Simulation summary

Cu₂SiSe₂S in Cmc2₁, orthorhombic by HSE06 hybrid DFT → ΔE_f -0.5 eV/atom
FeCo2Ga4 in I4/mmm, neutral Co vacancy, 28-atom cell by r2SCAN meta-GGA (remark: doubtful) → D(E) averaged from about 0.4 eV below to about 0.4 eV above E_F 0.336 states/eV per atom, spin polarization P close to the Fermi level 38.07 %, total spin magnetic moment of the cell 0.234 μB, largest local magnetic moment (spin contribution) 2.129 μB
Ga₆P₂As₃Sb in Pmm2, orthorhombic, substitutional In on the Ga site (In_Ga) (site 1 of 4), 1 in 12 by GGA-PBEsol → energy of substitution 0.4 eV
Ce₂Ni₂Sn(010) slab in Immm, orthorhombic, 8.6 Å film by r2SCAN meta-GGA → magnetic moment per atom 0.4 μB per atom
CdHgZn₂Te₄ in Pm, monoclinic by GAM → Voigt–Reuss–Hill shear modulus 14.49 GPa, polycrystalline Young's modulus (Hill) 37.47 GPa, Poisson's ratio (Hill) 0.293, longitudinal wave speed c_L in a polycrystal 2.967 km/s, isotropic aggregate V_S 1.604 km/s, Debye temperature derived from elastic moduli 162.7 K
Mg₄Rh₇As₆ in Im-3m, cubic, neutral Mg antisite on the As site (Mg_As), 34-atom cell by DFT-LDA → D(E) averaged from about 0.4 eV below to about 0.4 eV above E_F 0.318 states/eV per atom
YbIr(110) slab in Pm-3m, cubic, 9.3 Å film by r2SCAN meta-GGA → specific surface energy 1.5 J m⁻²
InGaAl₄Sb₆ in Pm, monoclinic, substitutional Hg on the In site (Hg_In), 1 in 4 by GGA-PBEsol → calculated largest spacing between adjacent energy levels near the Fermi level 0.499 eV, calculated energy of the lowest unoccupied state relative to the highest occupied state 0.000 eV
CdZn7S7Se in Pm, neutral Cd interstitial, 32-atom cell, from the pure elements by GGA-PBEsol → ΔE_f 3.3 eV
Mg₃Sc₂SiO₈ in Cm, monoclinic, neutral Mg-site vacancy (V_Mg) (site 2 of 3), 28-atom cell, from the pure elements by MACE-MPA-0 (machine-learned potential) → ΔE_f 7.2 eV
Ag₃Ga₂AlSe₆ in I-4, tetragonal by r2SCAN meta-GGA → directionally averaged hole effective mass (harmonic mean) 0.336 mₑ
La₆Bi₂AsTe₃ in P-1, triclinic, substitutional Ge on the Bi site (Ge_Bi), 1 in 6 by r2SCAN+SOC → D(E) averaged from about 0.4 eV below to about 0.4 eV above E_F 0.425 states/eV per atom
Ti₂Ga₅(100) slab in P4/mbm, tetragonal, 18.1 Å film by v2-sregTM → D(E) averaged from about 0.2 eV below to about 0.2 eV above E_F 0.736 states/eV per atom
Mg₇Sb in P-6m2, hexagonal, substitutional Ag on the Mg site (Ag_Mg) (site 2 of 3), 1 in 42 by r2SCAN meta-GGA → unit cell dimension a 6.257 angstrom, unit-cell parameter c 5.318 angstrom, ⟨d⟩ from the doped site to its 12 NNs 3.155 angstrom, relative variation of the volume per atom -0.387 %
CoAsO₄ in Pnc2, orthorhombic, substitutional Zn on the Co site (Zn_Co), 1 in 4 by optB88-vdW → total spin magnetic moment of the cell 1 μB, largest local magnetic moment (spin contribution) 0.262 μB
Zr₃Ta₄C₇ in Cm, monoclinic, substitutional Hf on the Zr site (Hf_Zr) (site 2 of 3), 1 in 9 by BEEF-vdW (remark: doubtful: it includes the strain energy of another functional's geometry) → energy of substitution -0.2 eV
K₃VO₄(100) slab in I-42m, tetragonal, 5.6 Å film by GGA-PBEsol → specific surface energy 0.3 J m⁻²
CoIr₃In₈ in P422, tetragonal by GGA-PBEsol → ΔE_f -0.1 eV/atom
In₂Al₅As₅Sb₂ in Cm, monoclinic, neutral Sb-site vacancy (V_Sb) (site 2 of 2), 42-atom cell by GGA-PBEsol (remark: doubtful: the moment doesn't fit the electron count, so bands are partly filled on this k-mesh) → total spin magnetic moment of the cell 0.778 μB, largest local magnetic moment (spin contribution) 0.075 μB
LiFeO₃(100) slab in Pnna, orthorhombic, 7.1 Å film by HSE06 hybrid DFT (remark: not the ground state) → magnetic moment per atom 0.6 μB per atom
Ir₂Rh(110) slab in P4/mmm, tetragonal, 7.6 Å film by SG4 → D(E) averaged from about 0.2 eV below to about 0.2 eV above E_F 1.558 states/eV per atom
Sc₂SnN in P6₃/mmc, hexagonal by DFT-LDA → D(E) averaged from about 0.4 eV below to about 0.4 eV above E_F 0.345 states/eV per atom
MgSc2Zr in P4/mmm, W substituting for Zr, 1 in 8 by OFR2 → D(E) averaged from about 0.4 eV below to about 0.4 eV above E_F 1.058 states/eV per atom
Y6Li2Cu10Sn3Ge9 in P2, far pair by HSE06 hybrid DFT → D(E) averaged from about 0.4 eV below to about 0.4 eV above E_F 0.264 states/eV per atom
Hf₃Si₂ in P4/mbm, tetragonal, substitutional Li on the Si site (Li_Si), 1 in 12 by GGA-PBEsol → energy of substitution 3.1 eV
Cr₃B₄ in Immm, orthorhombic by MACE-MPA-0 (machine-learned potential) → atomic volume 8 Å3/atom; vs observed: volume 8.20 Å³/atom (diffraction)
TiTe₄(110) slab in P4/mcc, tetragonal, 18.2 Å film by WC → calculated E_gap 0.0 eV
LaScH₂I₄ in C2/m, monoclinic by DFT-LDA (remark: doubtful: it includes the strain energy of another functional's geometry) → ΔE_f -1.5 eV/atom
ScInZnSe3 in P21/m, (010) surface, 7.8 Å film by GGA-PBEsol → valence band maximum below the vacuum level 4.9 eV
Y₅Ge₃ in Fmmm, orthorhombic, substitutional As on the Ge site (As_Ge) (9-fold site), 1 in 12 by r2SCAN+rVV10 → energy of substitution -0.9 eV
K₄Ag₂SbBi in Amm2, orthorhombic by GGA-PBEsol → calculated E_gap 1.1 eV
Co₂Al₂Si in P-3m1, trigonal, substitutional In on the Al site (In_Al), 1 in 12 by r2SCAN+rVV10 → energy of substitution 1.2 eV